At the r2SCAN level, MoRh$_2$Zn intermetallic in I4/mmm shows an ab-plane electron-phonon resistivity at 300 K of 23.30 μΩ cm, a c-axis electron-phonon resistivity at 300 K of 22.95 μΩ cm, an electron-phonon coupling constant λ of 0.331 and an electron mean free path λ (300 K) of 6.951 nm.

According to r2SCAN, Cu$_3$Zn intermetallic in I4/mmm has an ab-plane electron-phonon resistivity at 300 K of 2.781 μΩ cm, a c-axis electron-phonon resistivity at 300 K of 2.698 μΩ cm, an electron-phonon coupling constant λ of 0.201 and an electron mean free path λ (300 K) of 25.57 nm.

At the r2SCAN level, LaZrPd$_2$Sb$_2$ (lanthanum zirconium palladium antimonide) in P$\bar{3}$m1 shows an ab-plane electron-phonon resistivity at 300 K of 155.9 μΩ cm, a c-axis electron-phonon resistivity at 300 K of 173.5 μΩ cm, an electron-phonon coupling constant λ of 0.874 and an electron mean free path λ (300 K) of 1.681 nm.

At the r2SCAN level, Sc$_2$ZrAlN (scandium zirconium aluminum nitride) in P4/mmm shows an ab-plane electron-phonon resistivity at 300 K of 27.32 μΩ cm, a c-axis electron-phonon resistivity at 300 K of 23.25 μΩ cm, an electron-phonon coupling constant λ of 0.296 and an electron mean free path λ (300 K) of 6.473 nm.

At the r2SCAN level, CaScCu2Si2 in P-3m1 (on the lattice of CaScCu2Ga2) shows an ab-plane electron-phonon resistivity at 300 K of 18.29 μΩ cm, a c-axis electron-phonon resistivity at 300 K of 86.81 μΩ cm, an electron-phonon coupling constant λ of 0.225 and an electron mean free path λ (300 K) of 11.82 nm.

According to r2SCAN, Pt$_4$AuCu intermetallic in P4/mmm has an ab-plane electron-phonon resistivity at 300 K of 12.42 μΩ cm, a c-axis electron-phonon resistivity at 300 K of 15.42 μΩ cm, an electron-phonon coupling constant λ of 0.435 and an electron mean free path λ (300 K) of 6.821 nm.

At the PBEsol level, IrRh in P4/mmm shows an ab-plane electron-phonon resistivity at 300 K of 4.859 μΩ cm, a c-axis electron-phonon resistivity at 300 K of 4.940 μΩ cm, an electron-phonon coupling constant λ of 0.396 and an electron mean free path λ (300 K) of 7.939 nm.

At the PBEsol level, Be$_5$Zr intermetallic in P6/mmm shows an ab-plane electron-phonon resistivity at 300 K of 31.10 μΩ cm, a c-axis electron-phonon resistivity at 300 K of 31.75 μΩ cm, an electron-phonon coupling constant λ of 0.400 and an electron mean free path λ (300 K) of 9.154 nm.

According to r2SCAN, Y$_4$AsS$_3$ in I4/mmm has an ab-plane electron-phonon resistivity at 300 K of 21.11 μΩ cm, a c-axis electron-phonon resistivity at 300 K of 23.00 μΩ cm, an electron-phonon coupling constant λ of 0.466 and an electron mean free path λ (300 K) of 6.199 nm.

At the r2SCAN level, RhCu$_2$ intermetallic in I4/mmm shows an ab-plane electron-phonon resistivity at 300 K of 9.464 μΩ cm, a c-axis electron-phonon resistivity at 300 K of 15.25 μΩ cm, an electron-phonon coupling constant λ of 0.269 and an electron mean free path λ (300 K) of 7.705 nm.

At the r2SCAN level, AgCu$_2$InS$_4$ (silver copper indium sulfide) in I$\bar{4}$2m (on the lattice of AgCu2GaS4) shows an ab-plane electron-phonon resistivity at 300 K of 48.18 μΩ cm, a c-axis electron-phonon resistivity at 300 K of 41.04 μΩ cm, an electron-phonon coupling constant λ of 0.471 and an electron mean free path λ (300 K) of 4.228 nm.

At the PBEsol level, YMgAl intermetallic in P$\bar{6}$2m shows an ab-plane electron-phonon resistivity at 300 K of 78.00 μΩ cm, a c-axis electron-phonon resistivity at 300 K of 103.0 μΩ cm, an electron-phonon coupling constant λ of 0.559 and an electron mean free path λ (300 K) of 2.820 nm.

According to r2SCAN, NbWAl intermetallic in I4mm (on the lattice of VWAl) has an ab-plane electron-phonon resistivity at 300 K of 35.68 μΩ cm, a c-axis electron-phonon resistivity at 300 K of 28.43 μΩ cm, an electron-phonon coupling constant λ of 0.451 and an electron mean free path λ (300 K) of 4.939 nm.

At the r2SCAN level, magnesium germanide in P4/nmm shows an ab-plane electron-phonon resistivity at 300 K of 33.40 μΩ cm, a c-axis electron-phonon resistivity at 300 K of 83.79 μΩ cm, an electron-phonon coupling constant λ of 0.600 and an electron mean free path λ (300 K) of 5.707 nm.

At the r2SCAN level, BaPdAgCd intermetallic in R3m (on the lattice of BaPdAgIn) shows an ab-plane electron-phonon resistivity at 300 K of 14.52 μΩ cm, a c-axis electron-phonon resistivity at 300 K of 53.52 μΩ cm, an electron-phonon coupling constant λ of 0.338 and an electron mean free path λ (300 K) of 10.07 nm.

According to PBEsol, cubic rhenium trioxide (+0.5% uniaxial strain along [111]) has an ab-plane electron-phonon resistivity at 300 K of 5.221 μΩ cm, a c-axis electron-phonon resistivity at 300 K of 5.141 μΩ cm, an electron-phonon coupling constant λ of 0.201 and an electron mean free path λ (300 K) of 26.31 nm. In experiments on unstrained ReO3 (Pm-3m), the resistivity is 9.2 μΩ cm (295 K) and the resistivity is 10 μΩ cm (300 K).

At the PBEsol level, Mo$_3$N (molybdenum nitride) in R$\bar{3}$c shows an ab-plane electron-phonon resistivity at 300 K of 41.70 μΩ cm, a c-axis electron-phonon resistivity at 300 K of 28.48 μΩ cm, an electron-phonon coupling constant λ of 0.786 and an electron mean free path λ (300 K) of 2.576 nm.

According to r2SCAN, La2CuO2 in I4/mmm (on the lattice of La2ZnO2) (remark: doubtful) has an ab-plane electron-phonon resistivity at 300 K of 47.11 μΩ cm and an electron mean free path λ (300 K) of 4.623 nm.

At the r2SCAN level, TaCuGeSi in P4/nmm (on the lattice of HfCuGeSi) (remark: doubtful) shows an ab-plane electron-phonon resistivity at 300 K of 51.92 μΩ cm, a c-axis electron-phonon resistivity at 300 K of 136.7 μΩ cm, an electron-phonon coupling constant λ of 0.257 and an electron mean free path λ (300 K) of 7.429 nm.

According to r2SCAN, PdRh$_2$ intermetallic in I4/mmm has an ab-plane electron-phonon resistivity at 300 K of 11.05 μΩ cm, a c-axis electron-phonon resistivity at 300 K of 12.66 μΩ cm, an electron-phonon coupling constant λ of 0.519 and an electron mean free path λ (300 K) of 4.313 nm.

According to r2SCAN, TiGa$_2$Al intermetallic in I4/mmm has an ab-plane electron-phonon resistivity at 300 K of 11.94 μΩ cm, a c-axis electron-phonon resistivity at 300 K of 11.84 μΩ cm, an electron-phonon coupling constant λ of 0.209 and an electron mean free path λ (300 K) of 12.90 nm.

According to r2SCAN, PdInSb (palladium indium antimonide) in P4/nmm has an ab-plane electron-phonon resistivity at 300 K of 18.50 μΩ cm, a c-axis electron-phonon resistivity at 300 K of 32.57 μΩ cm, an electron-phonon coupling constant λ of 0.645 and an electron mean free path λ (300 K) of 6.402 nm.

At the PBEsol level, RuCoNiAl$_3$ intermetallic in P4mm (-1% biaxial strain in the (001) plane) shows an ab-plane electron-phonon resistivity at 300 K of 9.049 μΩ cm, a c-axis electron-phonon resistivity at 300 K of 10.54 μΩ cm, an electron-phonon coupling constant λ of 0.139 and an electron mean free path λ (300 K) of 21.67 nm.

At the r2SCAN level, Zr2CO in R-3m (+1% uniaxial strain along [0001], other dimensions held) shows an ab-plane electron-phonon resistivity at 300 K of 13.42 μΩ cm, a c-axis electron-phonon resistivity at 300 K of 46.74 μΩ cm, an electron-phonon coupling constant λ of 0.478 and an electron mean free path λ (300 K) of 7.394 nm.

According to r2SCAN, HfSc2B6 in P6/mmm has an ab-plane electron-phonon resistivity at 300 K of 8.425 μΩ cm, a c-axis electron-phonon resistivity at 300 K of 12.59 μΩ cm, an electron-phonon coupling constant λ of 0.300 and an electron mean free path λ (300 K) of 14.44 nm.

According to r2SCAN, AlZr intermetallic in P$\bar{3}$m1 (remark: doubtful) has an ab-plane electron-phonon resistivity at 300 K of 41.06 μΩ cm and an electron-phonon coupling constant λ of 0.953. Measurements on AlZr (Cmcm) find a resistivity of 105 μΩ cm (293 K).

At the r2SCAN level, Mg3Pd2Cu in P4/mmm shows an ab-plane electron-phonon resistivity at 300 K of 5.983 μΩ cm, a c-axis electron-phonon resistivity at 300 K of 5.354 μΩ cm, an electron-phonon coupling constant λ of 0.255 and an electron mean free path λ (300 K) of 19.62 nm.

At the PBEsol level, Sr$_2$Sc intermetallic in I4/mmm (remark: doubtful) shows an ab-plane electron-phonon resistivity at 300 K of 121.2 μΩ cm, a c-axis electron-phonon resistivity at 300 K of 190.6 μΩ cm, an electron-phonon coupling constant λ of 0.364 and an electron mean free path λ (300 K) of 3.272 nm.

At the PBEsol level, Ti$_2$Ge (titanium germanide) in I4/mmm shows an ab-plane electron-phonon resistivity at 300 K of 60.51 μΩ cm, a c-axis electron-phonon resistivity at 300 K of 30.75 μΩ cm, an electron-phonon coupling constant λ of 0.248 and an electron mean free path λ (300 K) of 6.360 nm.

According to PBEsol, fcc Ir in Fm-3m (-0.75% uniaxial strain along [111]) has an ab-plane electron-phonon resistivity at 300 K of 4.186 μΩ cm, a c-axis electron-phonon resistivity at 300 K of 4.214 μΩ cm, an electron-phonon coupling constant λ of 0.390 and an electron mean free path λ (300 K) of 9.393 nm. In experiments on unstrained Ir (Fm-3m), the resistivity is 5.3 μΩ cm (298 K, near room temperature) and the electron–phonon coupling constant is 0.34 (by McMillan's formula, inverted McMillan formula from Tc and the Debye temperature). In experiments on unstrained Ir (fcc, Fm-3m), the resistivity is 5.3 μΩ cm (273 K).

At the PBEsol level, PdRh$_3$ intermetallic in P4/mmm shows an ab-plane electron-phonon resistivity at 300 K of 7.403 μΩ cm, a c-axis electron-phonon resistivity at 300 K of 8.867 μΩ cm, an electron-phonon coupling constant λ of 0.348 and an electron mean free path λ (300 K) of 6.499 nm.

At the r2SCAN level, ScHf$_3$Ti$_2$ intermetallic in P$\bar{6}$2m shows an ab-plane electron-phonon resistivity at 300 K of 43.27 μΩ cm, a c-axis electron-phonon resistivity at 300 K of 56.21 μΩ cm, an electron-phonon coupling constant λ of 0.350 and an electron mean free path λ (300 K) of 4.215 nm.